{"compound": "monoclinic magnesium tungstate", "system": "+2% (001) biaxial strain, out-of-plane dimension fixed", "experiment": "unstrained MgWO4 (P2/c): highest zone-centre phonon 917 cm⁻¹ (Raman spectroscopy)", "method": "PET-OMAD-S (machine-learned potential)", "remark": "without LO-TO splitting", "highest phonon wavenumber at q = 0 (without LO–TO splitting) [1/cm]": 870}
{"compound": "rubidium potassium technetium oxide (Rb₂KTcO₄)", "space_group": "No. 82", "system": "5 GPa", "method": "HLE16", "remark": "doubtful", "mean electronic dielectric constant ε_∞": 2.836, "zero-frequency electronic refractive index (directional average)": 1.684}
{"compound": "cesium potassium hydride (CsKH₂)", "space_group": "No. 160", "system": "at the lattice parameters of CsRbH₂", "method": "PBEsol+D4", "static dielectric constant κ": 8.8}
{"compound": "magnesium silver platinum antimonide (Mg₂AgPtSb₂)", "space_group": "No. 115", "method": "DFT (LDA)", "calculated energy band gap [eV]": 0.00}
{"compound": "intermetallic RuPtZnAl", "space_group": "No. 216", "method": "revTPSS", "density of states within about 0.2 eV of the Fermi energy [states/eV per atom]": 0.288, "mean Fermi speed [10⁵ m/s]": 7.926}
{"compound": "In3B2P3As2", "space_group": "Imm2", "method": "BEEF-vdW", "heat of formation [eV/atom]": 0.14}
{"compound": "yttrium rhodium telluride (YRhTe)", "space_group": "No. 216", "system": "-1.6% (111) biaxial strain", "method": "r2SCAN0", "calculated minimum vertical band gap [eV]": 1.713}
{"compound": "Ra₂AsI", "space_group": "No. 166", "system": "uniaxial strain ∥ [11-20]: -1%", "method": "DFT (PBEsol)", "remark": "doubtful", "mean electronic dielectric constant ε_∞": 6.351, "zero-frequency electronic refractive index (directional average)": 2.520}
{"compound": "Ge2BiSbSe5", "space_group": "R3m", "method": "hybrid DFT (HSE06)", "calculated minimum vertical band gap [eV]": 0.364}
{"compound": "BaCaTe2", "space_group": "P4/mmm", "method": "hybrid DFT (HSE06)", "calculated minimum vertical band gap [eV]": 2.322}
{"compound": "tungsten sulfide (W₂S)", "space_group": "No. 129", "system": "at the lattice parameters of Nb₂S", "method": "HSE06+D3(BJ)", "density of states within about 0.2 eV of the Fermi energy [states/eV per atom]": 0.650}
{"compound": "In₆P₂As₃Sb", "space_group": "No. 156", "method": "hybrid DFT (HSE06)", "remark": "doubtful: it includes the strain energy of another functional's geometry", "heat of formation [eV/atom]": -0.30}
{"compound": "sodium silver gold fluoride (Na₃Ag₂AuF₆)", "space_group": "No. 12", "method": "hybrid DFT (HSE06)", "calculated energy band gap [eV]": 3.56}
{"compound": "intermetallic Fe₄RuIrAl₆", "space_group": "No. 139", "method": "SevenNet-l3i5 (machine-learned potential)", "heat of formation [eV/atom]": -0.54}
{"compound": "HgAlGaSe2", "space_group": "C2/m", "method": "DFT (LDA)", "remark": "doubtful: it includes the strain energy of another functional's geometry", "heat of formation [eV/atom]": -0.42}
{"compound": "Mg₂CdHgZnSe₅", "space_group": "No. 8", "system": "at the lattice parameters of Mg₂CdHgZnS₅", "method": "DFT (r2SCAN)", "mean electronic dielectric constant ε_∞": 5.920, "zero-frequency electronic refractive index (directional average)": 2.433}
{"compound": "V₄Au₂CN", "space_group": "No. 164", "method": "DFT (PBEsol)", "heat of formation [eV/atom]": -0.63}
{"compound": "iron arsenic sulfide", "space_group": "No. 14", "system": "1.5 GPa", "experiment": "FeAsS (P21/c) at ambient pressure: volume 14.62 Å³/atom (diffraction)", "method": "DFT (PBEsol)", "volume per atom [A^3/atom]": 13.8}
{"compound": "Rb₂ZrClI₃Br₂", "space_group": "No. 8", "method": "vdW-DF3-opt2", "volume per atom [A^3/atom]": 36.7}
{"compound": "lithium magnesium titanium selenide (Li₂MgTiSe₄)", "space_group": "No. 10", "method": "DFT (r2SCAN)", "calculated minimum vertical band gap [eV]": 0.186}
{"compound": "KBaAs", "space_group": "F-43m", "method": "hybrid DFT (HSE06)", "electron band mass [m_0]": 0.24}
{"compound": "cubic aluminum phosphide", "method": "OFR2", "volume per atom [A^3/atom]": 20.4}
{"compound": "Ra₂MgSeO₆", "space_group": "No. 225", "method": "DFT (r2SCAN)", "remark": "without LO-TO splitting", "highest phonon wavenumber at q = 0 (without LO–TO splitting) [1/cm]": 622}
{"compound": "calcium scandium titanium oxide (CaSc₂TiO₆)", "space_group": "No. 148", "method": "BLYP", "heat of formation [eV/atom]": -3.54}
{"compound": "barium zincate", "space_group": "No. 63", "system": "+2% (010) biaxial strain", "method": "DFT (PBEsol)", "lowest zone-center optical phonon frequency (negative if imaginary) [1/cm]": 67.25, "mean electronic dielectric constant ε_∞": 4.585, "zero-frequency electronic refractive index (directional average)": 2.141}
{"compound": "AgGaSeTe", "space_group": "Cc", "method": "PBEsol+D3", "remark": "doubtful: this method may have relaxed the cell to another structure than the given one", "electron band mass [m_0]": 0.05}
{"compound": "Ag2Zn2In2Te3Se3", "space_group": "P1", "method": "HISS", "volume per atom [A^3/atom]": 28.9}
{"compound": "zirconium titanium tin selenide (ZrTiSnSe₆)", "space_group": "No. 156", "system": "uniaxial strain ∥ [0001]: +0.5%", "method": "r2SCAN+D3(BJ)", "volume per atom [A^3/atom]": 24.7}
{"compound": "strontium iron cobalt phosphide (SrFeCoP₂)", "space_group": "No. 119", "method": "PBEsol+U+SOC", "density of states within about 0.2 eV of the Fermi energy [states/eV per atom]": 0.445}
{"compound": "intermetallic AgIn₂", "space_group": "No. 166", "method": "PET-MAD-S 1.6 (machine-learned potential)", "remark": "doubtful: it relaxed to a cell whose proportions differ from the given one's by over 8%", "lowest zone-center optical phonon frequency (negative if imaginary) [1/cm]": 49.42}
{"compound": "intermetallic CaLaIrCu", "space_group": "No. 156", "method": "vdW-DF-C09", "calculated energy band gap [eV]": 0.00}
{"compound": "Ba₂Sr₂Ti₂Se₅S₃", "space_group": "No. 1", "method": "DFT (PBEsol)", "heat of formation [eV/atom]": -1.73}